Calculated properties

PbFCl-type SrFCl by revPBE => harmonic average of the effective mass of holes over crystal directions 1.548 m₀
KLaTi2O6 (Amm2), on the lattice of KLaZr2O6 by GGA-PBE => calculated Eg^dir 2.973 eV
Pt2Pd3RuSi3 (Pm), -2.25% uniaxial strain along [100] by GGA-PBE => density of states N(E) averaged over approximately EF ± 0.2 eV 0.401 states/eV per atom
BiSbTe2 (P3m1) by PBE+D3(BJ) => lattice constant a 4.360 angstrom, unit-cell parameter c 23.59 angstrom, ρ_calc 7.519 g cm⁻³, nearest-neighbor distance averaged over all atoms 3.060 angstrom, shortest center-to-vertex distance in the Te coordination polyhedron 3.013 angstrom, first-shell Te bond distance (max.) 3.393 angstrom
Ti2CoNiSi2 (Amm2), -3% biaxial strain in the (010) plane by MACE-MPA-0 (machine-learned potential) => cell volume per atom 13 Å³ per atom
ScGa2AlN4 (P3m1) by PET-OMAD-S (machine-learned potential) => elastic tensor component C44 64.16 GPa, Poisson's ratio (Voigt–Reuss–Hill average) 0.303, polycrystalline longitudinal elastic wave velocity vl 7.679 km s⁻¹, transverse elastic wave velocity in the polycrystal 4.085 km s⁻¹, Debye temperature ΘD from the average sound velocity 596.3 K
CoNi3 (Cmmm), +2% biaxial strain in the (001) plane by GGA-PBEsol => magnetization M 0.9 μB/atom; vs measured: unstrained CoNi3 (alloy, Fm-3m): saturation moment per atom 0.9625 μB (magnetic induction)
HfZrO4 (P-4m2) by HSE => calculated Eg 6.0 eV
ZrSnS4, sheet by r²SCAN => conduction band minimum below the vacuum level 6.2 eV
Pt3NiGeSi3 (Pm) by LDA => density of states N(E) averaged over approximately EF ± 0.2 eV 0.280 states/eV per atom
Al2O3 (R3m) by GGA-PBE => lattice constant a 3.035 angstrom, unit-cell parameter c 17.50 angstrom, ρ_calc 3.639 g cm⁻³, nearest-neighbor distance averaged over all atoms 1.883 angstrom, shortest center-to-vertex distance in the Al coordination polyhedron 1.752 angstrom, first-shell Al bond distance (max.) 2.006 angstrom; vs measured: Al2O3 (phase not stated): density 3.9 g/cm³ (alumina)
Pb6S5Se (P-3m1) by GGA-PBEsol => cell volume per atom 26 Å³ per atom
HfSnSiGeO8 (Cm) by vdW-DF (remark: doubtful: it includes the strain energy of another functional's geometry) => E_form -2.3 eV atom⁻¹
TiSn3S7Te (R3m), -0.75% biaxial strain in the (0001) plane by GGA-PBE => E_strain 0.639 meV atom⁻¹, average in-plane stress (σxx + σyy)/2 (tensile > 0) -0.493 GPa
HfMoB4 (Pmmm) by GGA-PBE (remark: doubtful: it includes the strain energy of another functional's geometry) => E_form -0.7 eV atom⁻¹
ordered ZnSi0.5Ge0.5N2 (Pc), -1% biaxial strain in the (001) plane by GGA-PBEsol => first-shell Zn bond distance (max.) 2.046 angstrom, out-of-plane strain normal to (001) 0.742 %
TiSi (Cmmm), -0.8% uniaxial strain along [001] by GGA-PBEsol => lowest zone-centre optic mode frequency (negative when imaginary) 147.2 cm-1
TaNb3CN3 (Pmm2), -0.5% uniaxial strain along [001] by PET-OMAD-S (machine-learned potential) => cell volume per atom 11 Å³ per atom
TaSiC2 (Pm), -0.75% uniaxial strain along [001] by r²SCAN => cell volume per atom 12 Å³ per atom
ordered In0.5Ga0.25Al0.25N (I-4), +1.5% biaxial strain in the (001) plane by GGA-PBEsol => out-of-plane strain normal to (001) -1.944 %
Ag5CuSn2 (Immm), +2.4% biaxial strain in the (010) plane by GGA-PBE => lattice constant a 3.699 angstrom, lattice parameter b 4.210 angstrom, unit-cell parameter c 21.03 angstrom, ρ_calc 8.518 g cm⁻³, nearest-neighbor distance averaged over all atoms 2.845 angstrom, shortest center-to-vertex distance in the Sn coordination polyhedron 3.049 angstrom
Ga3PAs2 (Cc) by GGA-PBEsol => cell volume per atom 22 Å³ per atom
AgCu4 (C2/m), +2% biaxial strain in the (100) plane, other dimensions held by r²SCAN (remark: doubtful) => E_strain 8.842 meV atom⁻¹
InGa4N5 (R3m) by SevenNet-0 (machine-learned potential) => lowest zone-centre optic mode frequency (negative when imaginary) 67.49 cm-1